First-principles data

1. Ga$_3$AlAs$_4$ [R3m]: PBE0 volume 22.9 Å³/atom
2. Pb$_3$SnO$_6$ [R-3], at a pressure of 1.5 GPa: LDA volume 13.6 Å³/atom
3. BaInGa$_3$ [I-4m2]: PBEsol volume 23.5 Å³/atom
4. Bi2OSeCl2 [Cm]: optPBE-vdW volume 26.1 Å³/atom
5. Ce$_3$Ni$_2$O$_6$ [I4/mmm]: r2SCAN (remark: doubtful) volume 12.9 Å³/atom
6. rutile germanium(IV) oxide: optB88-vdW volume 10.0 Å³/atom; vs expt.: volume = 9.21 Å³/atom (diffraction)
7. LuSc$_2$InN$_4$ [Pmmm]: r2SCAN volume 12.2 Å³/atom
8. Mg2PbGeAs4 [I-4]: PBEsol volume 26.8 Å³/atom
9. Fe2P-type Pd$_2$Ge, (0001) biaxial strain, ε = -3%: PET-OMat-S (machine-learned potential) volume 15.4 Å³/atom
10. MgLu$_2$IrO$_6$ [R-3]: r2SCAN volume 11.7 Å³/atom
11. Mo5Pt [Cmmm]: HISS volume 15.3 Å³/atom
12. CrB-type calcium monosilicide [Cmcm]: SevenNet-0 (machine-learned potential) volume 23.7 Å³/atom; vs expt.: volume = 24.22 Å³/atom (diffraction)
13. LaPt3B [P4mm]: PBEsol volume 16.4 Å³/atom
14. Nb$_2$Pt [I4/mcm]: SevenNet-0 (machine-learned potential) volume 17.7 Å³/atom
15. NbMo$_3$Pd$_8$ [C2/m]: r2SCAN volume 15.0 Å³/atom
16. MgCu$_2$ZnGa$_2$ [P-3m1]: r2SCAN volume 14.8 Å³/atom